DFT results

Calculations on GaSbAs2 (No. 166) with DFT (PBEsol) (remark: without LO-TO splitting) yield a highest optical phonon frequency at Γ of 174 cm-1.
Calculations on CaIn2O4 (No. 63) with r2SCAN meta-GGA (remark: without LO-TO splitting) yield a highest optical phonon frequency at Γ of 633 cm-1.
With HSE06 hybrid DFT, we obtain for Rb2CuBr3Cl (No. 38) (remark: not the ground state; without LO-TO splitting) a highest optical phonon frequency at Γ of 274 cm-1.
Calculations on baddeleyite-type TiO2 (No. 14) with PET-MAD-S 1.6 (machine-learned potential) (remark: without LO-TO splitting) yield a highest optical phonon frequency at Γ of 782 cm-1. In experiments on TiO2 (P42/mnm), the highest zone-centre phonon is 828 cm⁻¹ (300 K, polarised Raman).